| crystal | symmetry | functional | remark | result | lab value |
|---|---|---|---|---|---|
| GaP–InP mixed crystal with 10% InP and Be impurities at a density of 10^18.35 cm⁻³ (growth conditions: 1000 °C, anion share 0.7) | - | VASP (PBEsol with hybrid band edges) | - | thermodynamic supersaturation -0.403 eV | - |
| (110)-oriented cubic HfOs surface | Pm-3m | PET-MAD, on structures that it relaxed and DFT didn't | on (110), nearest to Os | N2 dissociation barrier from the adsorbed state, with energies and relaxed structures from a machine-learned interatomic potential 0.53 eV; transition-state energy for N2 dissociation (MLIP energies and geometries) -0.77 eV; dissociative adsorption energy of N2 with fragments on neighboring sites, relaxed and evaluated with a machine-learned potential -1.41 eV | - |
| (110)-oriented orthorhombic YCu4Al surface | Cmmm | r2SCAN meta-GGA | - | surface energy per unit area 1.55 J m-2 | - |
| β-SbO2 | C2/c | r2SCAN meta-GGA | - | volume per atom 12.9 A^3/atom | volume 12.66 Å³/atom (diffraction) |
| CaTiCl6 | R-3 | rev-vdW-DF2 | - | net magnetization 0.00 μ_B/atom | - |
| W3Se2Br2 | P-1 | r²SCAN+rVV10 | - | net magnetization 0.00 μ_B/atom | - |
| Cu2PS3 | C2/m | r2SCAN meta-GGA | - | volumetric mass density 3.85 g cm⁻³; cohesive energy (E_coh) 3.62 eV atom⁻¹ | - |
| three-coordinate oxygen vacancy neighboring tin in HfO2 at a relative chemical potential Δμ(O) of −1 eV | - | HSE06 hybrid DFT | - | thermal trap depth (1st electron) 2.30 eV; first-electron relaxation energy 1.68 eV; correlation energy (U) -0.621 eV; E_bind 0.417 eV | - |